Experiment gives AlPO4 (P3221) an electronic permittivity of 2.32 (in the basal plane, optical value quoted from Weber's handbook). Experiment gives AlPO4 (berlinite, P3121) a refractive index of 1.524 (mean of ordinary and extraordinary indices, wavelength not clearly stated). According to r2SCAN shifted to the HSE06 gap, AlPO4 (C2, #5) has a zero-frequency electronic refractive index of 1.43, a high-frequency dielectric constant of 2.03, a n(589 nm) of 1.43, a Δn(λ → ∞) of 0.001, a birefringence at 589 nm of 0.001 and a reciprocal dispersive power of 88.
According to r2SCAN shifted to the HSE06 gap, LiCd2InS4 (Cm, #8) has a zero-frequency electronic refractive index of 2.22, a high-frequency dielectric constant of 4.93, a n(589 nm) of 2.36, a Δn(λ → ∞) of 0.030, a birefringence at 589 nm of 0.033 and a photon energy hν at the 1 per micron onset of direct absorption of 2.43 eV.
At the r2SCAN+rVV10 shifted to the HSE06 gap level, C12H12CdI2N2 (C2/c) shows a zero-frequency electronic refractive index of 1.91, a high-frequency dielectric constant of 3.66, a n(589 nm) of 1.99, a Δn(λ → ∞) of 0.360, a birefringence at 589 nm of 0.437 and a reciprocal dispersive power of 14.
According to r2SCAN+U shifted to the HSE06 gap, CaV2O4 (P21/m, #11) has a zero-frequency electronic refractive index of 2.09, a high-frequency dielectric constant of 4.35, a n(589 nm) of 2.20, a Δn(λ → ∞) of 0.279, a birefringence at 589 nm of 0.451 and a photon energy hν at the 1 per micron onset of direct absorption of 2.82 eV.
According to r2SCAN+rVV10 shifted to the HSE06 gap, C14H6AgN7O3 (Cm, #8) has a zero-frequency electronic refractive index of 1.82, a high-frequency dielectric constant of 3.29, a n(589 nm) of 1.88, a Δn(λ → ∞) of 0.285, a birefringence at 589 nm of 0.313 and a reciprocal dispersive power of 16.
According to r2SCAN+rVV10 shifted to the HSE06 gap, Ba3MnThS6 (R-3c, #167) has a zero-frequency electronic refractive index of 2.32, a high-frequency dielectric constant of 5.36, a n(589 nm) of 2.43, a Δn(λ → ∞) of 0.095, a birefringence at 589 nm of 0.122 and a reciprocal dispersive power of 14.
According to r2SCAN shifted to the HSE06 gap, Tm5As2O10Cl (C2/m, #12) has a zero-frequency electronic refractive index of 2.00, a high-frequency dielectric constant of 4.00, a n(589 nm) of 2.04, a Δn(λ → ∞) of 0.083, a birefringence at 589 nm of 0.090 and a reciprocal dispersive power of 32.
At the r2SCAN+rVV10 shifted to the HSE06 gap level, Cs2ZrI5Br (I4mm, #107) shows a zero-frequency electronic refractive index of 2.09, a high-frequency dielectric constant of 4.39, a n(589 nm) of 2.26, a Δn(λ → ∞) of 0.037, a birefringence at 589 nm of 0.058 and a photon energy hν at the 1 per micron onset of direct absorption of 2.72 eV.